Calculated properties

orthorhombic Sb<sub>2</sub>Se<sub>3</sub>
functional: TPSS
hole effective mass m<sub>h</sub>* harmonically averaged over directions: 0.454 m0

B1 N1 in Fmm2, two-dimensional crystal, layer count 5
functional: HSE06@PBE
theoretical E<sub>g</sub> (direct): 5.816 eV
expt.: B1 N1 (hexagonal (layered), P63/mmc): smallest direct gap 6.42 eV (film, 300 K, photocurrent excitation spectroscopy)

ordered AlAs<sub>0.5</sub>Sb<sub>0.5</sub> in P3m1
functional: rev-vdW-DF2
effective mass of electrons: 0.11 m0

Ag2 Li1 in P-3m1, Ga<sub>Li</sub> center, substitution level 1/9
functional: PBE
length of lattice vector a: 2.931 Å
length of lattice vector c: 6.856 Å
average nearest-neighbor distance at the 12-coordinate dopant site: 2.837 Å
per-atom volume change ΔV/V<sub>0</sub>: -0.001 %

ThCr2Si2-type BaPd<sub>2</sub>As<sub>2</sub> in I4/mmm, neutral V<sub>As</sub> center, 25 atoms/cell
functional: r2SCAN
remark: doubtful: the average over energy may be far from the value at the Fermi level itself, and can even change the other way
DOS near E<sub>F</sub> (about ±0.4 eV): 0.456 states/eV per atom

Fe1 Mn3 in Pm-3m
functional: PBEsol
V/N: 10.2 Å^3/atom

ordered SiZr<sub>0.5</sub>Ti<sub>0.5</sub>O<sub>4</sub> in Pmm2
functional: PBE
density ρ: 2.810 g/cm^3
average nearest-neighbor distance: 1.743 Å
length of lattice vector a: 3.763 Å
unit cell dimension b: 5.860 Å
length of lattice vector c: 8.663 Å
average distance from Si to its 5 nearest neighbors: 1.759 Å

Sb2 Te3 in R-3m, two-dimensional crystal, layer count 2
functional: HSE06
ionisation energy: 4.78 eV

orthorhombic PtGe, (010) facet, t<sub>film</sub> = 7.4 Å
functional: PET-OMat-S (machine-learned potential)
surface energy σ: 1.02 J m⁻²

hcp Y, neutral H<sub>i</sub> center, 36 atoms/cell
functional: r2SCAN
DOS near E<sub>F</sub> (about ±0.4 eV): 1.558 states/eV per atom

orthorhombic PtSi in Pnma, (010) surface, 10.8 Å film
functional: PBEsol
DOS near E<sub>F</sub> (about ±0.2 eV): 0.321 states/eV per atom

Al4HfZrC5 in R3m
functional: PBE
length of lattice vector a: 3.342 Å
length of lattice vector c: 41.07 Å